Task: estimate the GW (G0W0 from PBEsol) result for wurtzite GaN ((0001) biaxial strain, ε = -1%).
Answer: computed VBM–CBM gap 3.23 eV
Experiment gives unstrained GaN (2H, P63mc) a band gap of 3.39 eV (direct).

Task: estimate the HSEsol result for wurtzite InN (space group P63mc) (+2% biaxial strain in the (0001) plane) (remark: doubtful: the step to a band edge, which was taken from another method's bands, may not hold here).
Answer: computed VBM–CBM gap 0.50 eV
Measurements on unstrained InN (P63mc) find a band gap of 0.7 eV (approximate).

Task: estimate the r2SCAN result for CdAlTlTe4 (space group I-4).
Answer: computed VBM–CBM gap 0.71 eV

Task: estimate the LDA result for cubic AgSb₃ (space group Pm3̄m, No. 221).
Answer: computed VBM–CBM gap 0.00 eV

Q: What does HSE06@PBE give for Hf3ZrO8 (space group P-4m2)?
A: The computed VBM–CBM gap is 6.41 eV.

Task: estimate the LDA result for orthorhombic Ba₃Mg₂Ta₃Sb₁₀ (space group Amm2, No. 38).
Answer: computed VBM–CBM gap 0.00 eV

Q: What does PBEsol0 give for beta-InSe (space group P6₃/mmc, No. 194)?
A: The computed VBM–CBM gap is 1.60 eV.
In the lab, it shows a band gap of 1.28 eV.

Q: What does PBEsol give for LiInTe2 (space group I-42d) (on the lattice of LiGaTe2)?
A: The computed VBM–CBM gap is 1.59 eV.
Measurements on unstrained LiInTe2 (chalcopyrite, I-42d) find a band gap of 1.46 eV.

Task: estimate the GFN1-xTB (tight binding) result for trigonal TiSi₄C₅ (space group P3m1, No. 156).
Answer: computed VBM–CBM gap 0.57 eV

Task: estimate the PBE0 result for tetragonal In₂SbBi (space group P4̄m2, No. 115) (remark: doubtful: the run may have ended in a false, metastable or unconverged electronic or spin state).
Answer: computed VBM–CBM gap 0.00 eV

Task: estimate the r2SCAN result for cubic Rb₂PbCuBr₆ (space group Fm3̄m, No. 225) (constrained to the Cs₂PbCuBr₆ lattice).
Answer: computed VBM–CBM gap 0.00 eV

Q: What does PBEsol give for cubic diamond (C) (uniaxial strain ε = +4.5% along [001])?
A: The computed VBM–CBM gap is 3.37 eV.
Measurements on unstrained C (diamond, Fd-3m) find a band gap of 5.4 eV (298 K).

Task: estimate the HSE06@PBE result for wurtzite BAs (space group P63mc) (+2% biaxial strain in the (0001) plane, other dimensions held).
Answer: computed VBM–CBM gap 1.72 eV
Experimentally, unstrained BAs (F-43m) has a band gap of 1.8 eV (approximate value).

Task: estimate the LDA result for Ge2Sn2S3Se (space group Pm) (remark: doubtful: the gap is so narrow that the bands may be crossed or inverted).
Answer: computed VBM–CBM gap 0.08 eV

Task: estimate the HSE06 result for AlPO4 (space group I-42m).
Answer: computed VBM–CBM gap 6.81 eV
When AlPO4 (phase not stated) is measured, the optical gap is 8.1 eV.

Q: What does r2SCAN give for an atomically thin sheet of ScInNb₂S₄Se₄ (in-plane strain: +1%, biaxial) (remark: doubtful: the gap is so narrow that the bands may be crossed or inverted)?
A: The computed VBM–CBM gap is 0.13 eV.

Q: What does r2SCAN give for trigonal Ga₆P₅As (space group P3m1, No. 156) ((0001) biaxial strain, ε = +1%)?
A: The computed VBM–CBM gap is 1.14 eV.

Q: What does LDA give for rhombohedral GeBi₂Te₄ (space group R3̄m, No. 166) ((0001) biaxial strain, ε = +2%)?
A: The computed VBM–CBM gap is 0.33 eV.
When unstrained GeBi2Te4 (R-3m) is measured, the optical gap is 0.23 eV (298 K).

Task: estimate the PBE+D3 result for SC16 GaAs (space group Pa-3) (at 1.5 GPa).
Answer: computed VBM–CBM gap 0.00 eV
Measurements on GaAs (zincblende, F-43m) at ambient pressure find a band gap of 1.42 eV (298 K).

Q: What does PBEsol give for rhombohedral ordered Hf₀.₅Ti₀.₅Si (space group R3̄m, No. 166)?
A: The computed VBM–CBM gap is 0.00 eV.

Q: What does PBE give for trigonal Hf₂ZrS₆ (space group P3̄m1, No. 164)?
A: The computed VBM–CBM gap is 0.00 eV.

Q: What does PBE0@PBE give for cubic Ca₂SnZrO₆ (space group Fm3̄m, No. 225) (P = 20 GPa)?
A: The computed VBM–CBM gap is 6.97 eV.

Q: What does PW91 give for orthorhombic NbVSiGe (space group Pmm2, No. 25) (P = 10 GPa)?
A: The computed VBM–CBM gap is 0.00 eV.

Task: estimate the HSE06@PBE result for AuInS3 (space group C2/c).
Answer: computed VBM–CBM gap 1.19 eV